Simulation summary

With r2SCAN, we obtain for rhombohedral YAu4Zn2Al (space group R-3m) a resistivity times mean free path along worst axis of 16.1 ×10⁻¹⁶ Ω m².
Calculations on monoclinic HgIn4I2Cl2 (space group C2/m) with r²SCAN+rVV10 shifted to the HSE06 gap yield a refractive index at 589 nm (perpendicular to the ab plane) of 2.82, a refractive index at 589 nm (along b) of 3.93 and a refractive index at 589 nm (along a) of 3.46.
Measurements on AgAlS2 (I-42d) find a band gap of 3.13 eV (single crystal, room-temperature gap). Calculations on chalcopyrite AgAlS2 (space group I-42d) with GW (G0W0@r²SCAN) yield a calculated band gap of 3.4 eV.
With HSE06, we obtain for monoclinic KTlTeSe4 (space group Cm) a calculated least direct gap of 1.50 eV, a calculated band gap with spin-orbit coupling of 1.17 eV and a calculated least direct gap with spin-orbit coupling of 1.43 eV.
Calculations on rhombohedral BaNi12B6 (space group R-3m) with r2SCAN yield a resistivity times mean free path along worst axis of 18.2 ×10⁻¹⁶ Ω m².
With r2SCAN, we obtain for tetragonal Mg4Zn5 (space group I4/mmm) a plasma frequency of 7.60 eV, a rms Fermi velocity of 11.4 ×10⁵ m/s, a resistivity times mean free path of 10.2 ×10⁻¹⁶ Ω m², a lowest plasma frequency of 7.31 eV, a highest plasma frequency of 8.14 eV and a resistivity times mean free path along best axis of 9.35 ×10⁻¹⁶ Ω m².
Calculations on RhAu7 (space group Fm-3m) with r2SCAN yield a bulk modulus of 163 GPa.
Calculations on trigonal Y2GeBr2 (space group P-3m1) with r²SCAN + spin-orbit coupling yield a valence spin splitting of 0.00 meV, a valence spin splitting coefficient α of 0.00 eV Å, a conduction spin splitting of 0.00 meV and a conduction spin splitting coefficient α of 0.00 eV Å.